Computed values

Q: What does r²SCAN+rVV10 give for Pb2SnO4 (Pbam, no. 55)?
A: The net spin moment is 0.00 μ_B/atom.

Q: What does r²SCAN+rVV10 give for InReS3 (P-1, no. 2)?
A: The net spin moment is 0.00 μ_B/atom.

Task: estimate the r²SCAN+rVV10 result for BaGa2BiAs (P2_1/m, no. 11).
Answer: net spin moment 0.00 μ_B/atom

Task: estimate the GW (G0W0@r²SCAN) result for Li2Hg2O2(O2) (P-1).
Answer: computed electronic band gap 2.29 eV

Task: estimate the DFT (r2SCAN) result for Ce3EuErN5 (P-1, no. 2).
Answer: ΔHf -1.69 eV atom⁻¹

Q: What does r²SCAN+U give for Ni2InGaO5 (Pbam, no. 55)?
A: The atomic volume is 10.1 Å3/atom.

Q: What does r²SCAN+U give for NiRuTaO6 (Pmn2_1, no. 31)?
A: The net spin moment is 0.00 μ_B/atom.

Task: estimate the DFT (r2SCAN) result for InSi3N5 (Pna21).
Answer: net spin moment 0.00 μ_B/atom

Q: What does DFT (r2SCAN) give for CsMgAlF6 (Imma, no. 74)?
A: The atomic volume is 14.1 Å3/atom.

Task: estimate the DFT (r2SCAN) result for CuGa3O6 (R3, no. 146) (remark: the magnetic order is undecided).
Answer: net spin moment 0.20 μ_B/atom

Task: estimate the DFT (r2SCAN) result for SrTcO3 (C2/m, no. 12).
Answer: ΔHf -2.29 eV atom⁻¹

Task: estimate the r²SCAN+U+rVV10 result for Mn2NCl (Pna2_1, no. 33).
Answer: computed direct band gap 2.28 eV

Q: What does DFT (r2SCAN) give for Ni3ScF15 (P6_3, no. 173)?
A: The atomic volume is 13.0 Å3/atom.

Q: What does r²SCAN+rVV10 give for LaBiZnO4 (P-1, no. 2)?
A: The ΔHf is -2.14 eV atom⁻¹.

Q: What does r²SCAN+rVV10 give for Si3As2S3 (Cmc2_1, no. 36)?
A: The ΔHf is -0.41 eV atom⁻¹.

Q: What does DFT (r2SCAN) give for Li6Ni2CuN3 (C2/m, no. 12)?
A: The net spin moment is 0.00 μ_B/atom.

Task: estimate the hybrid DFT (HSE06) result for β-MnGa2S4.
Answer: computed direct band gap 3.24 eV
Experimentally, MnGa2S4 (I-4) has a band gap of 3.75 eV (single crystal, along c, spectroscopic ellipsometry).

Task: estimate the r²SCAN+U+rVV10 result for Cs4MnCl6 (R-3c, no. 167).
Answer: G-modulus 10 GPa and tensile modulus 25 GPa

Q: What does r²SCAN+U give for Sr2LuMn2FeO9 (Pnma, no. 62)?
A: The density is 6.52 g/cm³, the ΔE vs. competing phases is 34 meV/atom and the electronic density of states at the Fermi level N(EF) is 0.08 per eV per atom.

Task: estimate the r²SCAN+U result for La2NiO5 (P2_1/m, no. 11).
Answer: ΔHf -2.52 eV atom⁻¹

Q: What does DFT (r2SCAN) give for GeNbO (P2_1/c, no. 14)?
A: The atomic volume is 14.3 Å3/atom.

Q: What does DFT (r2SCAN) give for WIr3Si4 (Pmc2_1, no. 26)?
A: The atomic volume is 14.3 Å3/atom.

Q: What does r²SCAN+rVV10 give for Sb4Se5S (Pmn2_1, no. 31)?
A: The atomic volume is 27.5 Å3/atom.

Q: What does DFT (r2SCAN) give for La2Y2MnFe3O12 (P2_1/c, no. 14)?
A: The ΔHf is -2.83 eV atom⁻¹.